First-principles data

- Bi3Se4 (#166), Zr replacing Bi (site 2 of 2), 1 in 12: HSE06+D3(BJ) substitution energy -1.7 eV
- FrPbBi (#44): HSE calculated band gap 1.0 eV
- ordered HfS0.5Te1.5 (#12), neutral vacant S site, 36-atom cell, from the pure elements: r²SCAN+D3(BJ) formation energy 4.2 eV
- MnNi5Zn6(001) surface (#71), 16.9 Å film: r²SCAN work function 4.5 eV
- Ni2Ge (#189), Al replacing Ge (site 1 of 2), 1 in 9: DFT-LDA (remark: doubtful: it includes the strain energy of another functional's geometry) substitution energy -0.5 eV
- Fr5Br4I (Immm), (100) surface, 10.5 Å film: HSEsol (remark: doubtful: it includes the strain energy of another functional's geometry) surface energy 0.2 J/m²
- Hf2Mo2C3 (C2/m): PET-OMat-S (machine-learned potential) bulk modulus 218 GPa
- 1T-PdSe2, Sn replacing Pd, 1 in 9: HSE density of states within about 0.4 eV of the Fermi level 0.270 states/eV per atom
- MoNiSi (Pnma), (100) surface, 8.9 Å film: MVS work function 4.9 eV
- Li2PbSnS2Se2 (C2), O substituting for S, 1 in 8: r²SCAN substitution energy -1.2 eV
- MgLu2B6 (P6/mmm): GGA-PBEsol formation energy -0.5 eV per atom
- Zr3Ta3Al2C4 (#156), neutral vacant Zr site (site 3 of 3), 36-atom cell, from the pure elements: r²SCAN+SOC formation energy 5.8 eV
- MgPt2Pd8 (#2), neutral vacant Pt site, 33-atom cell, from the pure elements: HSE (remark: doubtful: it includes the strain energy of another functional's geometry) formation energy 1.4 eV
- VCo2NiSi5(100) surface (#44), 3.7 Å film: r²SCAN density of states within about 0.2 eV of the Fermi level 0.444 states/eV per atom
- SrMgPd (Pnma): PET-MAD-S 1.6 (machine-learned potential) volume 25 Å³ per atom
- RhAg2F8(100) surface (#12), 9.6 Å film: GGA-PBEsol surface energy 0.2 J/m²
- MgCd2S2Se(100) surface (#44), 6.2 Å film: HISS ionization energy 6.8 eV
- ScBr2I (#12): PET-OMat-S+D3(BJ) (machine-learned potential) shear modulus (Hill average) 7.74 GPa, Young's modulus (Hill average) 19.94 GPa, Poisson's ratio (Hill average) 0.289
- LaPtAs (#194), Ge replacing As, 1 in 12: r²SCAN density of states within about 0.4 eV of the Fermi level 0.255 states/eV per atom
- ordered HgSe0.5Te0.5(110) surface (#122), 9.0 Å film: rSCAN (remark: doubtful: it includes the strain energy of another functional's geometry) surface energy 0.1 J/m²
- CaCrP2O7 (#2), neutral vacant Ca site, 44-atom cell: DFT-LDA (remark: not the ground state) net spin moment of the cell 14 μB, largest spin moment on one atom 3.877 μB
- Cs2CrF6(110) surface (#225), 9.4 Å film: r²SCAN distance between the film's outermost nuclei 8.812 Å
- CaPtPb2O6 (#65), neutral H at an interstitial site, 30-atom cell, from the pure elements: vdW-DF2 (remark: doubtful: it includes the strain energy of another functional's geometry) formation energy 0.1 eV
- ZrTi2SnSe8 (#12), nanosheet, 1 layer: MGGAC density of states within about 0.2 eV of the Fermi level 0.067 states/eV per atom
- MgTlO6I (#149): r²SCAN calculated smallest direct gap 1.254 eV
- Ba2ScBiO6 (#148), neutral Li at an interstitial site, 30-atom cell: r²SCAN largest spin moment on one atom 0.183 μB
- In2AlTe4 (#121): GGA-PBEsol density of states within about 0.4 eV of the Fermi level 0.287 states/eV per atom
- MgO2 (#205), Ta replacing Mg, 1 in 8: r²SCAN (remark: doubtful: two programs disagree under PBEsol) calculated widest gap near the Fermi level 1.892 eV, calculated gap between filled and empty levels 1.892 eV; vs observed: MgO2 (Pa-3): optical gap 4.41 eV (nanostructure, UV-Vis absorption)
- B3NPAs (Cm), neutral N-on-As antisite, 24-atom cell, from the pure elements: r²SCAN+rVV10 (remark: doubtful: it includes the strain energy of another functional's geometry) formation energy -0.7 eV
- SrCo2Ga2 (I4/mmm), (100) surface, 6.2 Å film: GGA-PBEsol magnetic moment 0.3 μB per atom
- GaSe2, S replacing Se (2-fold site) in a sheet, 1 in 48: GGA-PBEsol calculated widest gap near the Fermi level 0.873 eV, calculated gap between filled and empty levels 0.873 eV
- HfRhCuZn (F-43m): DFT-LDA density of states within about 0.2 eV of the Fermi level 0.670 states/eV per atom, mean Fermi velocity 4.565 10⁵ m/s